DFT results

With PET-OMat-S+D3(BJ) (machine-learned potential), we obtain for SnGeSiN₄ (Cm, no. 8) (ε_biax = -0.5% in the (001) plane) an atomic volume of 10.4 Å^3/atom.
With PET-OMAD-S (machine-learned potential), we obtain for Y2ScInN4 (Cm) (-2.25% uniaxial strain along [100]) an atomic volume of 12.9 Å^3/atom.
With PBEsol, we obtain for Mo₂RhPt (P3m1, no. 156) a calculated density of 13.69 g/cm^3, an average nearest-neighbor distance ⟨d_NN⟩ of 2.713 Å, an a of 2.750 Å, a cell length c of 18.14 Å and a Mo-site bond length averaged over the 12 nearest neighbours of 2.772 Å.
Calculations on SrCaRu₂O₆ (I-42m, no. 121) (ε_biax = -0.5% in the (001) plane) with PBE yield a DOS within ~0.2 eV of E_F of 0.441 states/eV per atom, a spin polarization near E_F of -45.07 %, a maximum local spin moment of 1.339 Bohr magnetons, a strain energy of 0.578 meV/atom and a mean in-plane stress (negative in compression) of -1.430 GPa.
With LDA, we obtain for TaNbO₄ (Cmmm, no. 65) (P = 8 GPa) an atomic volume of 11.3 Å^3/atom.
With PBEsol, we obtain for Al₃PAsSb (Cm, no. 8) (ε_biax = +4.5% in the (001) plane) (remark: without LO-TO splitting) an ω_max(Γ) of 384 cm-1.
Calculations on Ga₂PAs (Pmn2₁, no. 31) (+0.8% strain applied along the [010] axis) with PET-MAD-S 1.6 (machine-learned potential) yield an atomic volume of 21.6 Å^3/atom.
With PBEsol, we obtain for spinel MgRh₂O₄ (-3% strain along [001], no Poisson relaxation) (remark: doubtful) a CBM effective mass of 0.56 m_e.
Calculations on In₂AlN₂As (Pm, no. 6) (ε_biax = -1.6% in the (010) plane) with MACE-MPA-0 (machine-learned potential) yield a strain energy of 4.481 meV/atom and a mean in-plane stress (negative in compression) of -2.615 GPa.
Calculations on Ti3Mn3Sn2 (P-6m2) with PBEsol yield a DOS within ~0.2 eV of E_F of 1.155 states/eV per atom, a spin polarization near E_F of -16.80 % and a maximum local spin moment of 1.967 Bohr magnetons.
Calculations on WSSe (P-3m1, no. 164) with optB88-vdW yield a calculated E_g (direct) of 1.605 eV. Experimentally, WSSe (alloy, P63/mmc) has an optical gap of 1.77 eV (1 layer, micro-photoluminescence peak).
With GFN1-xTB (tight binding), we obtain for TiMoS4 (P-6m2) (+0.75% uniaxial strain along [1-100]) (remark: doubtful: it relaxed to a cell whose proportions differ from the given one's by over 8%) an atomic volume of 17.7 Å^3/atom.